According to PBE, TiWAl2Ni2 (Imm2) has a mass per unit volume of 8.256 g/cc, an average nearest-neighbor distance ⟨dNN⟩ of 2.539 angstrom, an a of 4.808 angstrom, a cell length b of 4.987 angstrom, a c-axis lattice parameter of 6.761 angstrom and an avg. NN distance at the Ni site (12 neighbors) of 2.641 angstrom.
According to PBEsol, Ta₃V (P2/m) has an electronic DOS in a window of about ±0.2 eV centered on the Fermi energy of 1.456 states/eV per atom.
According to HSE06@PBE, a sheet of In2GaSb3Te9 (remark: doubtful: the step to a band edge, which was taken from another method's bands, may not hold here) has a calculated direct band gap of 0.659 eV.
According to PBE+U, CsNaMnF₆ (F4̄3m) has an electron band mass of 3.81 mₑ.
According to PET-OMAD-S (machine-learned potential), NbMoS2Se2 (P3m1) (remark: doubtful: it includes the strain energy of another functional's geometry) has a formation energy per atom of -0.9 eV/atom.
At the r²SCAN level, FeB-type titanium monosilicide (Pnma) shows an electronic DOS in a window of about ±0.4 eV centered on the Fermi energy of 0.358 states/eV per atom.
According to HSE06@PBE, arsenious oxide (As₂O₃) (P3̄m1) has a calculated direct band gap of 2.550 eV. As measured, As2O3 (monoclinic, P21/c) has a band gap of 4.0 eV.
According to rSCAN, thallium monoselenide (TlSe) (P6₃/mmc) has a calculated VBM–CBM gap of 0.0 eV. In the lab, TlSe (I4/mcm) shows a band gap of 0.74 eV (298 K).
At the r²SCAN level, ordered Sc₀.₇₅Ga₀.₂₅N (R3̄m) shows a second-order elastic constant C13 of 96.65 GPa, a second-order elastic constant C33 of 451.4 GPa, a second-order elastic constant C44 of 112.4 GPa, a Poisson's ratio (Hill) of 0.252, a longitudinal wave speed cL in a polycrystal of 8.857 km/s and a polycrystalline transverse sound velocity of 5.103 km/s.
According to PBEsol, TaNbCN (P3m1) (-1.2% equibiaxial strain in (101̄0)) has an electronic DOS in a window of about ±0.2 eV centered on the Fermi energy of 0.623 states/eV per atom, a mean Fermi velocity ⟨vF⟩ of 3.774 10⁵ m/s, a strain energy Es of 3.001 meV per atom and a mean biaxial stress (tension positive) of -2.726 GPa.
According to optB86b-vdW, RuCoNiSi₆ (I4mm) (under 3 GPa pressure) has an electronic DOS in a window of about ±0.2 eV centered on the Fermi energy of 0.361 states/eV per atom.
According to PBE, Ni₄Ti₃Al (Im3̄m) has a cell volume per atom of 13 A^3/atom.
According to LDA, Sn3Ge3Si6N16 (P1) (remark: doubtful: it includes the strain energy of another functional's geometry) has a formation energy per atom of -0.7 eV/atom.
At the LDA level, gray selenium (Se) shows a second-order elastic constant C33 of 116.9 GPa and a second-order elastic constant C44 of 49.24 GPa. Measurements on Se (P3221) find a C33 of 76.1 GPa (trigonal, single crystal, 298 K) and a C44 of 18.3 GPa (single crystal).
According to LDA, AgCl (Cmcm) (on the lattice of InCl) has a calculated direct band gap of 1.220 eV. When unstrained AgCl (Fm-3m) is measured, the smallest direct gap is 5.15 eV (single crystal, direct transition at zone centre).
According to PBEsol, In4Al2P5As (Pmm2) (on the lattice of Ga4Al2P5As) has a lowest zone-center optical phonon frequency (negative if imaginary) of 13.78 1/cm, an orientationally averaged electronic relative permittivity εr,∞ of 9.639 and a directionally averaged long-wavelength refractive index of 3.105.
According to HSE06@PBE, Sr2PdO3 (Immm) (+2% uniaxial strain along [001], other dimensions held) has a calculated direct band gap of 2.329 eV.
According to SCAN, Ba4InNbO8 (C2/m) (remark: doubtful: it includes the strain energy of another functional's geometry) has a formation energy per atom of -2.9 eV/atom.
According to r²SCAN, Sn3C2Ge (P63mc) has an electronic DOS in a window of about ±0.4 eV centered on the Fermi energy of 0.193 states/eV per atom.
According to PBE+D3(BJ), TaMoAs₂Cl₂ (Cm) (ε_[001] = -2.4%, uniaxial) has an a of 12.27 angstrom, a cell length b of 3.272 angstrom, a c-axis lattice parameter of 5.594 angstrom, a mass per unit volume of 7.562 g/cc, an average nearest-neighbor distance ⟨dNN⟩ of 2.461 angstrom and a shortest center-to-vertex distance in the Cl coordination polyhedron of 2.419 angstrom.
At the r²SCAN level, LaB6 (Pm-3m) (at 4 GPa) shows an a of 4.123 angstrom, a mass per unit volume of 4.828 g/cc, an average nearest-neighbor distance ⟨dNN⟩ of 1.844 angstrom, a shortest center-to-vertex distance in the B coordination polyhedron of 1.646 angstrom, a longest B–neighbour distance in the first coordination sphere of 1.751 angstrom and a volume change of -2.117 %. In the lab, LaB6 (CaB6 type (D21), Pm-3m) at ambient pressure shows a = 4.16 Å. In the lab, LaB6 (simple cubic, CsCl-type, Pm-3m) at ambient pressure shows a density of 4.712 g/cm³.
At the PBEsol level, TiRuO₄ (Pmn2₁) (remark: doubtful) shows an electronic DOS in a window of about ±0.4 eV centered on the Fermi energy of 0.427 states/eV per atom and a spin polarisation in the vicinity of the Fermi level of -5.08 %.
According to PBE, β-manganese(II) pyrovanadate (+3% biaxial strain parallel to (100), zero out-of-plane strain) (remark: doubtful) has a harmonic mean of the directional hole effective masses of 0.720 mₑ.
At the LDA level, Zn₂Cd₄SeTe₅ (Pmm2) (+1.6% equibiaxial strain in (010)) shows a calculated direct band gap of 0.362 eV.